According to PBEsol+SOC, RbLiCuSe2 in I-4m2 has a density of states within about 0.2 eV of the Fermi level of 0.616 states/eV per atom.
According to PBEsol+SOC, ScTiMn4 in P4/mmm has a calculated band gap of 0.00 eV.
According to PBEsol, MgO in R3m has a volume of 11.9 Å³ per atom. As measured, MgO (Fm-3m) has a volume of 9.34 Å³/atom (diffraction).
At the WC level, La2AgGa in Fm-3m (at the lattice parameters of La2AgSi) shows a calculated band gap of 0.00 eV.
At the r2SCAN level, Ni2CoAl5 in Imm2 shows a density of 5.124 g/cm³, a mean distance to the nearest neighbour of 2.551 Å, a lattice constant a of 3.553 Å, a lattice constant b of 3.676 Å, a lattice constant c of 15.44 Å and a mean distance from the Co site to its 12 nearest neighbours of 2.609 Å.
According to PET-OMat-S (machine-learned potential), Hf2Ti2IrCu in P4/mmm (-3.6% biaxial strain parallel to (001)) has a volume of 16.6 Å³ per atom.
At the PBEsol level, Ta2VFe3 in R-3m (+1.5% biaxial strain parallel to (0001)) shows a strain normal to the (0001) plane of -1.393 %.
At the PET-OMAD-S (machine-learned potential) level, PtPdSi2 in P2_1/m (+1.2% biaxial strain parallel to (010)) shows a volume of 14.8 Å³ per atom.
At the TASK level, Li3N in P6/mmm (+2.4% biaxial strain parallel to (0001)) shows a mean electron mass of 0.33 electron masses.
At the HSE06 level, Cu2NiO2 in C2/c (spiral order, spins rotating in 90° steps) shows a largest spin moment on one atom of 1.647 μB.
At the rVV10 level, C4H8N2Te4 in C2/m shows a volume of 16.5 Å³ per atom.
At the AM05 level, SbAl4BAs6 in P3m1 (remark: doubtful: it includes the strain energy of another functional's geometry) shows an energy of formation of -0.05 eV per atom.
At the r2SCAN level, Ni8N in P4_2/mnm (remark: doubtful) shows a volume of 10.2 Å³ per atom.
At the r2SCAN level, YCoGa5 in P4/mmm shows a volume of 16.9 Å³ per atom.
According to MACE-MPA-0 (machine-learned potential), Pd2Fe3Co2 in Imm2 has a volume of 12.9 Å³ per atom.
At the r2SCAN level, TiAl2 in I4_1/amd (under an applied pressure of 5 GPa) shows a volume of 15.1 Å³ per atom. Experimentally, TiAl2 (Cmmm) at ambient pressure has a volume of 16.09 Å³/atom (diffraction).
According to rMS-RPBEl, ZrNi2Si2 in I4/mmm (+2% biaxial strain in the (100) plane) has a calculated band gap of 0.00 eV.
At the r2SCAN level, V2O5 in Pbam (at the lattice parameters of Ta2O5) shows a calculated smallest direct gap of 1.530 eV. As measured, unstrained V2O5 (Pmmn) has a smallest direct gap of 2.3 eV (powder, diffuse reflectance).
At the PBEsol level, Fe4Cd3Ge in P4/mmm shows a volume of 14.3 Å³ per atom.
According to HSE06, BaGaBO4 in Pnma has a calculated band gap of 5.46 eV.
At the r2SCAN level, Ti2NbCo6Ni3 in R3m (+0.5% biaxial strain parallel to (11-20)) shows a volume of 11.5 Å³ per atom.
At the r2SCAN level, WAg in Pm-3m (under an applied pressure of 6 GPa) shows a lattice constant a of 3.170 Å, a density of 15.20 g/cm³, a mean distance to the nearest neighbour of 2.746 Å, a shortest distance from W to its first shell of neighbours of 2.746 Å, a longest distance from W to its first shell of neighbours of 2.746 Å and a change in volume of -2.553 %.
According to GAM, Zr3IrCo2 in P-3m1 has a density of states within about 0.4 eV of the Fermi level of 0.794 states/eV per atom, a spin polarisation near the Fermi level of 13.55 % and a largest spin moment on one atom of 1.470 μB.
According to PBEsol, Pd8Zn2Bi in C2/m has a volume of 15.1 Å³ per atom.